Crystal & Space group & System & Method & Remark & Result & measured \\
\hline
orthorhombic Zn₆SSe₂Te₃ & Aem2 & - & LDA & doubtful: it includes the strain energy of another functional's geometry & formation enthalpy -0.54 eV atom⁻¹ & - \\
rhombohedral BiGaO₃ & R-3c & - & HSE06 & - & calculated energy band gap 3.53 eV & - \\
tetragonal Ta₂FeCu & P4/mmm & in the Hf₂FeCu lattice & PBEsol & - & polycrystalline shear wave velocity 1.574 km/s; elastic-constant Debye temperature T_D 212.0 K & - \\
monoclinic NaHSe & P2₁/m & applied [001]–[010] shear of +2.25% & GLLB-SC & - & m_h* (harmonic average over directions) 0.872 m_0 & - \\
orthorhombic BaLi₄Se₃ & Cmcm & - & r2SCAN & - & density 3.834 g/cm³; nearest-neighbor distance averaged over all atoms 2.622 Å; lattice parameter a 4.323 Å; length of lattice vector b 13.55 Å; cell parameter along the c axis 11.88 Å; average Li-site bond length (first coordination sphere) 2.960 Å & - \\
rhombohedral Cd₂BiCl & R3m & - & WC & - & calculated energy band gap 0.00 eV & - \\
tetragonal ZrSiO₄ & I4₁/amd & +2% (110) biaxial strain & LDA & - & calculated energy band gap 4.48 eV & unstrained ZrSiO4 (I41/amd): band gap = 7.1 eV (estimate from synchrotron-excited luminescence spectra) \\
rhombohedral TlSbF₆ & R-3 & - & LDA & - & calculated direct gap E_g,dir 3.172 eV & - \\